Computed values

## MgV2O5 (space group Cmcm, #63)
DFT-HSE06 results
cell volume per atom: 13 Å³/atom

## TiTe4 (space group P4/mcc)
r2SCAN+rVV10 results
incompressibility: 34 GPa

## YO (yttrium monoxide) (space group R-3m, #166)
DFT-r2SCAN results
density ρ: 4.82 g/cm³
energy relative to the most stable decomposition products: 88 meV per atom
cohesive energy: 6.62 eV/atom
D(E_F): 0.18 per eV per atom

## VFe4Co (space group P3m1, #156), double counting: fixed, bands: pbesol, kelvin: 600
PBEsol+DMFT at 600 K with a fixed double counting results
relative DMFT spectral weight of the magnetic ions at the poorer gap edge (taken as 0 for no gap or a gap set by a wide band): 0.00 %
average long-lived magnetic moment of the Fe atoms from DMFT: 1.60 μB

## KMgBi (space group P4/nmm, #129)
DFT-HSE06 results
calculated bandgap: 1.0 eV
observed: band gap = 0.02 eV (single crystal, 5.2 K, scanning tunnelling spectroscopy)

## Sc5GeS4 (space group I4/m, #87)
DFT-r2SCAN results
E_f: -1.9 eV/atom

## Mg2O(SO4) (space group C2/m, #12)
DFT-HSE06 results
calculated bandgap: 6.5 eV

## fluorcaphite (SrCa4(PO4)3F)
DFT-r2SCAN results
shear modulus: 49 GPa
modulus of elasticity: 125 GPa

## GdNi7O12 (space group Im-3, #204)
DFT-r2SCAN results
remark: the magnetic order is undecided
maximum local magnetic moment: 6.92 μB
magnetic polarization J: 0.00 T
absolute value of the spin polarization at E_F: 91 %
lowest energy among non-FM spin configurations, referenced to FM: 0.0 meV per magnetic atom

## Fe2Si3 (space group P-3m1, #164)
DFT-r2SCAN results
cell volume per atom: 12 Å³/atom

## Zr2Co2Zn (space group Immm, #71)
the RPA on formation and cohesion (on r2SCAN's orbitals) results
RPA cohesive energy: 4.58 eV/atom

## MnFe5 (space group Amm2, #38)
DFT-r2SCAN results
calculated bandgap: 0.0 eV

## half-Heusler TaRuSb
DFT-HSE06 results
Heyd–Scuseria–Ernzerhof (HSE06) bulk modulus B: 201 GPa
HSE06 shear modulus G: 84 GPa
modulus of elasticity (HSE06): 222 GPa

## (102)-oriented Sc3Au4Zn2 surface (space group Amm2, #38)
DFT-r2SCAN results
γ_surf: 1.2 J m-2

## Ba3(AsO4)2 (space group R-3m)
r2SCAN, Reuss's bound at 300 K results
bulk modulus (Reuss bound) at 300 K calculated with r²SCAN: 71.1 GPa

## (103)-oriented ScIr2Si2 surface (space group I4/mmm, #139)
DFT-r2SCAN results
γ_surf: 1.9 J m-2

## Ti3P (space group P42/n, #86)
DFT-r2SCAN results
maximum local magnetic moment: 0.34 μB
magnetic polarization J: 0.00 T
absolute value of the spin polarization at E_F: 0.00 %
lowest energy among non-FM spin configurations, referenced to FM: -5 meV per magnetic atom

## Ru2BeGe (space group Fm-3m)
r2SCAN+rVV10 results
shear modulus: 117 GPa
modulus of elasticity: 304 GPa

## Co3Al2B2 (space group Cmmm, #65)
DFT-r2SCAN results
incompressibility: 205 GPa

## ThHg2Sn (space group P4/mmm), (001) surface
DFT-r2SCAN results
γ_surf: 0.7 J m-2

## CoBe (space group Pm-3m)
DFT-r2SCAN results
shear modulus: 120 GPa
modulus of elasticity: 302 GPa

## YMg3Pd (space group P21/m)
DFT-r2SCAN results
shear modulus: 21 GPa
modulus of elasticity: 56 GPa

## hexagonal antiperovskite Ba3SbN
r2SCAN+rVV10 results
cell volume per atom: 33 Å³/atom

## chalcopyrite CdSiAs2 (space group I-42d)
DFT-r2SCAN results
cell volume per atom: 24 Å³/atom

## half-Heusler lithium zinc nitride
DFT-r2SCAN results
density ρ: 4.98 g/cm³
energy relative to the most stable decomposition products: -96 meV per atom
cohesive energy: 3.00 eV/atom
observed: density = 4.61 g/cm³ (antifluorite type)

## L11 NiCu (space group R-3m)
DFT-r2SCAN results
shear modulus: 81 GPa
modulus of elasticity: 213 GPa
observed: Cu0.5Ni0.5 (alloy, Fm-3m): Young's modulus = 200 GPa (film, homogeneous annealed foil, (111) texture, in-plane, microtensile test)

## Na2WO4 (space group Fd-3m)
DFT-HSE06 results
calculated bandgap: 6.8 eV

## (114)-oriented Ni7AlAs2 surface (space group I4/mmm, #139), without spin polarization
DFT-r2SCAN results
E_vac − E_F: 4.9 eV

## BaCaMgP2 (space group Cmc21, #36)
DFT-r2SCAN results
magnetic moment per atom: 0.0 μB per atom

## Pb4TiO6 (space group Cc, #9)
r2SCAN+rVV10 results
cell volume per atom: 18 Å³/atom

## AuAsS (space group P21/c)
vdW-DF3-opt2 results
E_f: 0.1 eV/atom

## Zn2TeSe (space group R3m)
r2SCAN+rVV10 results
magnetic moment per atom: 0.0 μB per atom